DFT results

When ordered Sr₀.₅Ca₀.₅MgH₄ (P-3m1) is calculated with PET-OMat-S (machine-learned potential), the elastic modulus C11 is 25.14 GPa, the elastic modulus C12 is 27.74 GPa, the elastic modulus C13 is 17.08 GPa, the elastic modulus C33 is 54.53 GPa and the elastic modulus C44 is -13.08 GPa.
We ran LAK on CaMg2PBi (P3m1) (+2.4% biaxial strain in the (11-20) plane) and found that its conduction-band effective mass is 0.40 m_0.
When AlGaInP₃ (Cm) is calculated with GFN1-xTB (tight binding), the G_VRH is 34.00 GPa, the Young's modulus (Voigt–Reuss–Hill average) is 88.06 GPa, the Poisson's ratio (Hill) is 0.295, the estimated Vickers hardness (empirical correlation) is 5.133 GPa, the polycrystalline P-wave velocity is 5.660 km/s and the transverse sound velocity v_t of the polycrystalline aggregate is 3.051 km/s.
We ran r2SCAN meta-GGA on KInHf2O6 (P4/mmm) (at 5 GPa) and found that its ΔV/V_0 is -2.730 %.
We ran PET-OMat-S (machine-learned potential) on ordered Al₀.₅Ga₀.₅P₀.₅As₀.₅ (C2) and found that its formation energy per atom is -0.46 eV per atom.
We ran DFT-LDA on Ga2BP3 (Cc) and found that its conduction-band effective mass is 0.29 m_0.
Experimentally, unstrained NaSb (P21/c) has a volume of 29.80 Å³/atom (diffraction). When NaSb (P21/c) (-1.5% uniaxial strain along [100]) is calculated with PET-OMat-S (machine-learned potential), the average volume per atom is 30.5 Å^3/atom.
When ordered Ba₀.₅Sr₀.₅ZrO₃ (Fm-3m) is calculated with SevenNet-0 (machine-learned potential) (remark: without LO-TO splitting), the top zone-centre optical mode is 804 cm⁻¹.
When Ca3BiCl3 (Pm-3m) is calculated with r2SCAN meta-GGA, the lowest optical phonon frequency at Γ (imaginary shown as negative) is 46.94 cm⁻¹.
When ZrTi3Nb2N6 (P4/mmm) (+4.5% uniaxial strain along [100], other dimensions held) is calculated with DFT (PBEsol), the density of states within about 0.4 eV of the Fermi energy is 0.467 states/eV per atom, the energy relative to the unstrained structure is 30.73 meV atom⁻¹ and the tension-positive uniaxial stress is 20.76 GPa.
When B₂GaN₂P (P3m1) is calculated with PW91, the conduction-band effective mass is 0.41 m_0.
We ran DFT (PBE) on La5YO9 (R3) (+3.6% biaxial strain in the (0001) plane, other dimensions held) and found that its conduction-band effective mass is 1.24 m_0.
We ran MACE-MPA-0 (machine-learned potential) on InGaAs2 (Cm) and found that its Debye temperature from elastic constants is 241.2 K.
When MoN₂Nb (P4/mmm) is calculated with PET-OMat-S (machine-learned potential), the G_VRH is 79.79 GPa, the Young's modulus (Voigt–Reuss–Hill average) is 220.1 GPa, the elastic modulus C11 is 403.9 GPa, the elastic modulus C12 is 342.1 GPa, the elastic modulus C13 is 167.2 GPa and the elastic modulus C33 is 572.0 GPa.
When PbCd4SeTe4 (R3m) is calculated with DFT (PBEsol), the average volume per atom is 35.0 Å^3/atom.
As measured, CaCl2 (Pnnm) has a band gap of 10.5 eV (single crystal, XPS and quantum yield). We ran GW (G₀W₀@PBE) on orthorhombic CaCl₂ (Pnnm) (remark: doubtful: the cell may not be fully relaxed) and found that its theoretical minimum direct band gap is 8.556 eV.
Experimentally, F2Pb (Fm-3m) has a volume of 17.38 Å³/atom (diffraction). When fluorite-type F₂Pb is calculated with DFT (PBE), the average volume per atom is 17.9 Å^3/atom.
We ran PBE+D3(BJ) on TaWS4 (P-6m2) and found that its formation energy per atom is -1.04 eV per atom.
When PbBi (P4/mmm) is calculated with LAK, the formation energy per atom is 0.13 eV per atom.
We ran r2SCAN meta-GGA on In₂Mn₄O₉ (C2/m) and found that its magnetic moment per atom is 1.00 Bohr magnetons per atom.
In the lab, GePd (Pnma) shows a volume of 15.75 Å³/atom (diffraction). We ran DFT (PBE) on GePd (P6₃/mmc) (initialized in the NiAs-type phase) and found that its average volume per atom is 17.3 Å^3/atom.
In experiments on AlAs (zincblende, F-43m), the bulk modulus is 77 GPa. We ran PET-OMAD-S (machine-learned potential) on WZ AlAs and found that its bulk modulus is 70 GPa.
When GeO₃Zr₂ (P-6m2) is calculated with DFT (PBEsol), the formation energy per atom is -2.13 eV per atom.
When a sheet of In4TeSeS2 is calculated with B3LYP+D3(BJ)-ATM, the theoretical minimum direct band gap is 2.347 eV.